compound & space group & method & heat of formation [eV per atom] & measured \\
\hline
Ge$_3$As$_2$Te$_6$ & R$\bar{3}$m, rhombohedral & r2SCAN & 0.01 & - \\
ordered Cd$_{0.75}$Zn$_{0.25}$Te & I$\bar{4}$2m, tetragonal & r2SCAN+rVV10 & -0.52 & - \\
Zr$_5$BSb$_3$ & P6$_3$/mcm, hexagonal & r2SCAN & -0.89 & - \\
Ca5Sn2As6 & Pbam & r2SCAN+rVV10 & -1.05 & - \\
argentic oxide & P4$_2$/mmc, tetragonal & r2SCAN & -0.16 & AgO (P21/c): formation enthalpy = -12 kJ/mol, or -0.063 eV per atom (at 298 K) \\
Zn$_3$TeS$_2$ & I$\bar{4}$m2, tetragonal & r2SCAN+rVV10 & -0.77 & - \\
Y$_3$AgGa$_3$ & C2/m, monoclinic & r2SCAN & -0.66 & - \\
Ag$_8$Se & I4/mmm, tetragonal & HSE06 & -0.01 & - \\
antiperovskite Mg$_3$SbN & - & HSE06 & -0.69 & - \\
Sr2CuTeO6 & I4/m & r2SCAN+rVV10 & -2.11 & - \\
Ba$_3$In$_2$O$_5$Cl$_2$ & I4/mmm, tetragonal & r2SCAN & -2.52 & - \\
Zr$_4$PtCu & I422, tetragonal & PBEsol & -0.47 & - \\
Sb$_2$TeS$_2$ & Pnma, orthorhombic & r2SCAN+rVV10 & -0.23 & - \\
SrMg$_{15}$Se$_8$S$_8$ & Fmm2, orthorhombic & r2SCANh & -1.60 & - \\
LaBi$_3$Te$_6$ & R3m, rhombohedral & HSE06 & -0.62 & - \\
inverse spinel dizinc stannate & P4$_1$22, tetragonal & r2SCAN+rVV10 & -1.79 & - \\
ZrTaSe4 & P2/m & r2SCAN & -1.22 & - \\
BaNi$_2$Si$_2$ & Cmcm, orthorhombic & r2SCAN & -0.59 & - \\
Hg2CdTe2S & Cc & r2SCAN+rVV10 & -0.31 & - \\
Sc$_6$Pd$_7$Al$_{16}$ & Fm$\bar{3}$m, cubic & r2SCAN+rVV10 & -0.76 & - \\
HoBiS$_3$ & Pnma, orthorhombic & r2SCAN+rVV10 & -1.40 & - \\
Pt$_2$InBi & P$\bar{6}$m2, hexagonal & r2SCAN & -0.46 & - \\
Sr$_{16}$Ge$_7$O$_{28}$(PO$_4$) & P1, triclinic & r2SCANh & -2.75 & - \\
Ta$_4$GaC$_3$ & P6$_3$/mmc, hexagonal & r2SCAN & -0.66 & - \\